Calculated properties

[PET-OMAD-S (machine-learned potential)] B2 FeSi, under 6 GPa: bulk modulus = 269 GPa [experimental value: FeSi (Pm-3m): bulk modulus = 225 GPa (powder, experimental equation of state to 67 GPa)]
[PBEsol] Y2ScInN4 (I4/mmm) (remark: doubtful): mean electronic relative permittivity = 11.31, long-wavelength refractive index (mean over directions) = 3.362
[GAM] NaGeCl3 (R3c) (remark: doubtful): static dielectric constant = 5.7
[HSE06] Li2CuAsS4 (I-42m): volume = 19.4 Å³/atom
[PET-OMat-S (machine-learned potential)] SrPdSn3 (I4mm): formation energy = -0.58 eV/atom
[PBEsol] Hg2Zn2Se3Te (Cm), (001) plane strained biaxially by -2.4% (remark: without LO-TO splitting): highest zone-center phonon = 221 cm-1
[HSE06] CsZnAs (P63/mmc): calculated band gap = 1.02 eV
[PBEsol] Mg3NbIr4 (P4/mmm): volume = 14.9 Å³/atom
[r2SCAN] MgCu2SiSeTe3 (Cm): volume = 26.2 Å³/atom
[LDA] MgH4O2Br2 (C2/m), on the lattice of MgH4O2I2: mean electronic relative permittivity = 2.451, long-wavelength refractive index (mean over directions) = 1.566
[HSE06] Ag3SnF7 (Cm), under 2 GPa: calculated band gap = 2.57 eV
[r2SCAN] HfNbZn6 (P4/mmm): volume = 15.4 Å³/atom
[PBEsol] LaAs2O4I (P4/mmm): density of states within about 0.2 eV of the Fermi level = 0.055 states/eV per atom
[optPBE-vdW] ReSn4 (I4/mmm): density of states within about 0.4 eV of the Fermi level = 0.566 states/eV per atom
[PBEsol] TiTaInC (P-6m2), on the lattice of TiVInC: resistivity at 300 K = 20.8 μΩ cm
[PBEsol] TaNb5Cd3Ag (Amm2): density of states within about 0.4 eV of the Fermi level = 0.641 states/eV per atom, shear modulus (Hill average) = 52.54 GPa, Young's modulus (Hill average) = 139.1 GPa, highest zone-centre vibration of the computed cell = 228.8 cm⁻¹, energy of mixing from Ta6Cd3Ag and Nb6Cd3Ag in the Amm2 structure = -2.062 meV/atom, Poisson's ratio (Hill average) = 0.324
[PET-OMAD-S (machine-learned potential)] MgZn4O5 (I4/mmm), (100) plane strained biaxially by -0.75%: energy relative to the unstrained cell = 1.130 meV/atom, mean in-plane stress, positive in tension = -2.531 GPa
[PBEsol+D3(BJ)] Ga4B2As3Sb3 (P3m1), (0001) plane strained biaxially by +1.5%: energy relative to the unstrained cell = 3.871 meV/atom, mean in-plane stress, positive in tension = 1.978 GPa
[HISS] MoN2F4 (P-1), -1.6% [100] uniaxial strain: largest spin moment on one atom = 1.236 μB
[r²SCAN+D3(BJ)-ATM] Ca2ThTeS3 (Amm2): volume = 28.5 Å³/atom
[HISS] ReIn (P6/mmm): calculated band gap = 0.00 eV
[r2SCAN] Ba2PdAuP2 (P-6m2), under 6 GPa (remark: without LO-TO splitting): highest zone-center phonon = 287 cm-1
[PBEsol+DMFT] BaSrCu3O5 (Amm2), -2% biaxial strain in the (001) plane: largest lasting moment of a d shell in the paramagnet = 0.341 μB, largest instantaneous moment of a d shell = 0.906 μB, mass enhancement of the quasiparticles = 2.801
[MACE-MPA-0 (machine-learned potential)] ZrSn6 (Fm-3m): volume = 27.3 Å³/atom